We ran DFT (PBEsol) on a neutral O vacancy in Si2N2O [Cmc21] (40-atom cell) and found that its mean outward displacement of first-shell atoms from the defect site is -0.244 angstrom and its maximum displacement of a host atom from its unrelaxed position is 0.255 angstrom. When Mo$_3$TaS$_6$Se$_2$ [#6] is calculated with PBE+D3(BJ) (remark: doubtful), the near-Fermi-level density of states (DOS, window half-width ≈ 0.4 eV) is 0.254 states/eV per atom. We ran PBE+D3(BJ) on Hf3S4Se2 [Cm] and found that its hole conductivity effective mass (directional harmonic mean) is 0.382 m_e. When a neutral Li interstitial in K2TaNbO6 [P4/mmm] (30-atom cell) is calculated with DFT (PBEsol), the maximum displacement of a host atom from its unrelaxed position is 0.284 angstrom. When a Cd$_2$CaP$_2$(11$\bar{2}$0) slab [#164] (8.6 Å film) is calculated with r2SCAN meta-GGA, the electron affinity (EA) is 3.39 eV. We ran DFT (PBE) on CaB2PtO6 [R-3] and found that its theoretical widest gap in the density of states around E$_F$ is 2.196 eV and its theoretical ε(lowest unoccupied) − ε(highest occupied) is 2.196 eV. We ran WC on cubic Laves phase Mo$_2$Zr and found that its near-Fermi-level density of states (DOS, window half-width ≈ 0.4 eV) is 0.643 states/eV per atom. When a ZnPtZr$_2$(110) slab [#99] (4.7 Å film) is calculated with DFT (PBE) (remark: doubtful: it includes the strain energy of another functional's geometry), the surface energy is 1.33 J m-2. We ran PBE+D3(BJ) on ordered HfSe$_{0.25}$S$_{1.75}$ [#156] and found that its volume per atom is 22.0 Å³/atom. When a beta-Si$_3$N$_4$(0001) slab (7.3 Å film) is calculated with DFT (PBEsol), the E$_{vac}$ − E$_{VBM}$ is 5.79 eV. When ordered Ga$_{1.5}$Al$_{0.5}$NP [#156] is calculated with r2SCAN meta-GGA, the E$_f$ is -0.53 eV per atom. We ran LAK on a ZnMgNF(11$\bar{2}$0) slab [#187] (7.0 Å film) and found that its electron affinity (EA) is 3.04 eV. When a rock-salt MgS(001) slab (15.5 Å film) is calculated with SCAN, the electron affinity (EA) is 2.31 eV. When a Sn$_2$NiPd(100) slab [#31] (3.9 Å film) is calculated with DFT (PBEsol), the average nearest-neighbor distance is 2.513 angstrom, the geometric slab thickness excluding atomic radii is 3.034 angstrom and the shortest interatomic distance is 2.492 angstrom. When C$_{\mathrm{N}}$ in spinel Ge$_3$N$_4$ (1 in 16) is calculated with PET-OMat-S (machine-learned potential), the substitution energy E$_{sub}$ is 2.89 eV. When a TiRuO$_4$(010) slab [#65] (13.3 Å film) is calculated with WC (remark: doubtful: it includes the strain energy of another functional's geometry), the surface energy is 0.76 J m-2. We ran PBE+D3 on an ordered Ga$_{0.75}$Al$_{0.25}$As$_{0.5}$Sb$_{0.5}$(11$\bar{2}$0) slab [#156] (4.2 Å film) and found that its E$_{vac}$ − E$_{VBM}$ is 5.16 eV. When an ordered Sc$_{0.6}$Ga$_{0.4}$N(110) slab [#139] (8.8 Å film) is calculated with DFT (PBEsol), the E$_{vac}$ − E$_{VBM}$ is 3.95 eV. We ran DFT (PBE) on the (010) surface of HfSnO4 [Pnc2] (9.8 Å film) and found that its surface energy is 1.76 J m-2. We ran DFT (PBEsol) on a Mo$_2$W(001) slab [#69] (6.7 Å film) and found that its vacuum work function is 4.77 eV. We ran CHGNet 0.3.0 (machine-learned potential) on an IrNi$_3$Ge$_2$Si$_2$(100) slab [#107] (4.6 Å film) and found that its surface energy is 0.53 J m-2. When the (010) surface of TaNbB2 [Amm2] (6.5 Å film) is calculated with DFT (PBEsol), the near-Fermi-level density of states (DOS, window half-width ≈ 0.2 eV) is 0.663 states/eV per atom. When BaSi [#63] is calculated with revPBE+D3(BJ), the near-Fermi-level density of states (DOS, window half-width ≈ 0.2 eV) is 0.296 states/eV per atom. As measured, HgTe (F-43m) has a volume of 33.85 Å³/atom (diffraction). We ran PBEsol+D3(BJ)-ATM on zinc-blende HgTe and found that its volume per atom is 33.4 Å³/atom. When MoSeTe [#187] is calculated with rev-vdW-DF2, the theoretical widest gap in the density of states around E$_F$ is 0.298 eV and the theoretical ε(lowest unoccupied) − ε(highest occupied) is 0.298 eV. We ran DFT (PBE) on Ga$_6$PN$_2$As$_3$ [#157] and found that its K$_0$ is 81 GPa. When La$_{\mathrm{Zr}}$ in SnZrHfS$_6$ [#156] (1 in 4) is calculated with PBE+D3(BJ), the substitution energy E$_{sub}$ is 1.26 eV. When P substituting for S in VSSe [P63mc] (1 in 8) is calculated with MACE-MPA-0 (machine-learned potential) (remark: doubtful: it includes the strain energy of another functional's geometry), the substitution energy E$_{sub}$ is 1.18 eV. We ran r2SCAN meta-GGA on an Al$_2$NiMn(110) slab [#123] (7.9 Å film) and found that its magnetization M is 0.80 μB per atom. We ran MACE-MPA-0 (machine-learned potential) on a PdCdO$_2$(110) slab [#53] (7.0 Å film) and found that its surface energy is 0.94 J m-2. When Al$_3$ScGa$_4$O$_{12}$ [#1] is calculated with DFT (PBEsol), the volume per atom is 10.4 Å³/atom. When SnPtS4 [C2/m] is calculated with r2SCAN+rVV10, the theoretical electronic band gap is 0.91 eV.